Computed values

Task: estimate the r²SCAN result for Ba3ThSnS7 in P63.
Answer: average volume per atom 32 A^3/atom

Task: estimate the r2SCANh result for orthorhombic LiMgN.
Answer: theoretical Eg (direct) 3.60 eV, crystal density 2.45 g cm⁻³ and signed distance to the hull of all other phases (positive above) -70 meV per atom
In experiments on LiMgN (alloy, Fm-3m), the band gap is 3.2 eV (photoacoustic spectroscopy). In experiments on LiMgN (antifluorite type), the density is 2.41 g/cm³.

Q: What does r²SCAN give for VRu2Pd intermetallic in #194?
A: The ΔEf is 0.0 eV per atom.

Q: What does r2SCAN+rVV10 give for MgV2Te2Se in #40?
A: The magnetic moment per atom is 0.0 μ_B/atom.

Task: estimate the r2SCAN+rVV10 result for magnesium aluminum sulfide (MgAl2S4) in #7.
Answer: ΔEf -1.4 eV per atom

Q: What does r²SCAN give for YMnAl intermetallic in #38?
A: The average volume per atom is 21 A^3/atom.

Task: estimate the GGA-PBEsol result for samarium gold arsenide (SmAuAs2) in #62.
Answer: non-f band gap (PBEsol, valence from the Hubbard-I limit) 0.0 eV

Q: What does r²SCAN give for lithium niobium oxide (Li2Nb7O11) in #164?
A: The crystal density is 5.89 g cm⁻³, the signed distance to the hull of all other phases (positive above) is 56 meV per atom, the cohesive energy of the solid is 6.47 eV per atom and the N(EF) is 0.16 per eV per atom.

Task: estimate the r²SCAN result for ReRuAl2 intermetallic in #129.
Answer: ΔEf -0.6 eV per atom

Q: What does r²SCAN give for Cs2PbSn intermetallic in #59?
A: The average volume per atom is 50 A^3/atom.

Task: estimate the GGA-PBE result for Cs3SbS3 in R3c.
Answer: ΔEf -1.0 eV per atom

Task: estimate the GGA-PBE result for TiNbRu2 intermetallic in #225.
Answer: B0 225 GPa

Q: What does evGW0 from r2SCAN give for Ba2PBr in #166?
A: The evGW0 direct band gap is 2.46 eV.

Q: What does HSE06 give for Ba2HgCdTe4 in I-42m?
A: The theoretical Eg (direct) is 1.76 eV.

Q: What does r²SCAN give for Li3MnH5 in Cm?
A: The crystal density is 1.60 g cm⁻³, the signed distance to the hull of all other phases (positive above) is 50 meV per atom and the cohesive energy of the solid is 2.46 eV per atom.

Q: What does GGA-PBE give for scandium nickel silicide (Sc2NiSi) in #38?
A: The ΔEf is -0.7 eV per atom.

Q: What does r²SCAN give for potassium magnesium cadmium bromide (K2MgCdBr6) in #11?
A: The average volume per atom is 30 A^3/atom.

Task: estimate the GGA-PBE result for lanthanum iridium silicide (LaIr3Si2) in #191.
Answer: average volume per atom 17 A^3/atom

Q: What does r²SCAN give for manganese iron niobium oxide (Mn2FeNbO6) in #146?
A: The magnetic moment per atom is 0.5 μ_B/atom.

Q: What does r²SCAN give for BaSrIn2Sn2 intermetallic in #194?
A: The B0 is 35 GPa.

Q: What does r²SCAN give for strontium scandium chloride (SrScCl5) in #139?
A: The magnetic moment per atom is 0.0 μ_B/atom.

Task: estimate the HSE06 result for potassium technetium oxide (K2TcO4) in #139.
Answer: ΔEf -1.6 eV per atom

Q: What does r2SCAN+U give for iron vanadium oxide (FeVO4) in #82?
A: The theoretical Eg (direct) is 2.94 eV.
In the lab, FeVO4 (phase I, P-1) shows a band gap of 2.1 eV.

Task: estimate the r²SCAN result for rubidium copper carbide (RbCuC2) in #131.
Answer: magnetic moment per atom 0.0 μ_B/atom